Calculated properties

1. BiAsO<sub>4</sub> (Pmn2<sub>1</sub>): r²SCAN electron density of states mass 1.6 m_e, effective density of conduction states at 300 K 5.1e+19 per cm³, distance to the next conduction band 0.22 eV, hole mass 0.89 m_e, hole density of states mass 1.7 m_e, effective density of valence states at 300 K 5.7e+19 per cm³
2. NiRuF6 (R-3): r2SCAN+U electron density of states mass 17 m_e, effective density of conduction states at 300 K 1.7e+21 per cm³, distance to the next conduction band of its spin 0.01 eV, hole mass 15 m_e, hole density of states mass 13 m_e, effective density of valence states at 300 K 1.2e+21 per cm³
3. calcium tin fluoride (CaSnF<sub>6</sub>) (P312): r²SCAN electron density of states mass 0.73 m_e, effective density of conduction states at 300 K 1.6e+19 per cm³, distance to the next conduction band 3.94 eV, hole mass 36 m_e, hole density of states mass 36 m_e, effective density of valence states at 300 K 5.4e+21 per cm³
4. V2O3(SeO3)2 (P21/c): r²SCAN electron density of states mass 9.5 m_e, effective density of conduction states at 300 K 7.4e+20 per cm³, distance to the next conduction band 0.00 eV, hole mass 3.4 m_e, hole density of states mass 4.2 m_e, effective density of valence states at 300 K 2.2e+20 per cm³
5. calcium osmium bromide (CaOsBr<sub>6</sub>) (C2/m): r2SCAN+rVV10 electron density of states mass 7.5 m_e, effective density of conduction states at 300 K 5.1e+20 per cm³, distance to the next conduction band of its spin 0.00 eV, hole mass 2.8 m_e, hole density of states mass 3.3 m_e, effective density of valence states at 300 K 1.5e+20 per cm³
6. strontium palladium tin oxide (Sr<sub>2</sub>PdSn<sub>2</sub>O<sub>8</sub>) (C2/m): r²SCAN electron density of states mass 2.8 m_e, effective density of conduction states at 300 K 1.2e+20 per cm³, distance to the next conduction band 0.31 eV, hole mass 14 m_e, hole density of states mass 18 m_e, effective density of valence states at 300 K 1.8e+21 per cm³
7. Ra<sub>2</sub>LuO<sub>3</sub>Cl (P4/nmm): r²SCAN electron density of states mass 0.72 m_e, effective density of conduction states at 300 K 1.5e+19 per cm³, distance to the next conduction band 0.08 eV, hole mass 1.8 m_e, hole density of states mass 5.7 m_e, effective density of valence states at 300 K 3.4e+20 per cm³
8. cesium lithium silver fluoride (Cs<sub>2</sub>LiAgF<sub>4</sub>) (I-4): r²SCAN electron density of states mass 0.60 m_e, effective density of conduction states at 300 K 1.2e+19 per cm³, distance to the next conduction band 2.54 eV, hole density of states mass 28 m_e, effective density of valence states at 300 K 3.6e+21 per cm³, distance to the next valence band 0.73 eV
9. Sr4SbPO (I4mm): r2SCAN+rVV10 electron density of states mass 0.34 m_e, effective density of conduction states at 300 K 5.1e+18 per cm³, distance to the next conduction band 0.48 eV, hole mass 0.51 m_e, hole density of states mass 2.2 m_e, effective density of valence states at 300 K 8.2e+19 per cm³
10. Sr4Sn4O11 (Pm): r²SCAN electron density of states mass 0.39 m_e, effective density of conduction states at 300 K 6.1e+18 per cm³, distance to the next conduction band 2.77 eV, hole mass 1.2 m_e, hole density of states mass 1.4 m_e, effective density of valence states at 300 K 4e+19 per cm³
11. KNaZnH4 (P21/m): r²SCAN electron density of states mass 1.8 m_e, effective density of conduction states at 300 K 6e+19 per cm³, distance to the next conduction band 0.20 eV, hole mass 2.3 m_e, hole density of states mass 7.3 m_e, effective density of valence states at 300 K 5e+20 per cm³
12. La<sub>3</sub>Ga<sub>3</sub>Al<sub>2</sub>SnO<sub>14</sub> (P321): r²SCAN electron density of states mass 0.46 m_e, effective density of conduction states at 300 K 7.9e+18 per cm³, distance to the next conduction band 0.91 eV, hole mass 4.7 m_e, hole density of states mass 7.3 m_e, effective density of valence states at 300 K 5e+20 per cm³
13. 2H-MoSe<sub>2</sub>: r2SCAN+rVV10 electron density of states mass 2.3 m_e, effective density of conduction states at 300 K 9e+19 per cm³, distance to the next conduction band 0.00 eV, hole mass 0.97 m_e, hole density of states mass 0.95 m_e, effective density of valence states at 300 K 2.3e+19 per cm³ [measured: MoSe2 (P63/mmc): hole mass = 0.6 m_e (monolayer, 80 K, micro-ARPES)]
14. rubidium thulium telluride (RbTmTe<sub>4</sub>) (P4/nbm): r2SCAN+rVV10 electron density of states mass 2.8 m_e, effective density of conduction states at 300 K 1.2e+20 per cm³, distance to the next conduction band 0.00 eV, hole mass 0.38 m_e, hole density of states mass 0.88 m_e, effective density of valence states at 300 K 2.1e+19 per cm³
15. barium tungsten nitride (Ba<sub>5</sub>WN<sub>5</sub>) (C2/m): r2SCAN+rVV10 electron density of states mass 2.5 m_e, effective density of conduction states at 300 K 1e+20 per cm³, distance to the next conduction band 0.20 eV, hole mass 1.8 m_e, hole density of states mass 4.0 m_e, effective density of valence states at 300 K 2e+20 per cm³
16. C<sub>9</sub>H<sub>8</sub>O<sub>2</sub>S (P2<sub>1</sub>): r2SCAN+rVV10 electron density of states mass 4.2 m_e, effective density of conduction states at 300 K 2.1e+20 per cm³, distance to the next conduction band 0.00 eV, hole mass 4.7 m_e, hole density of states mass 5.5 m_e, effective density of valence states at 300 K 3.2e+20 per cm³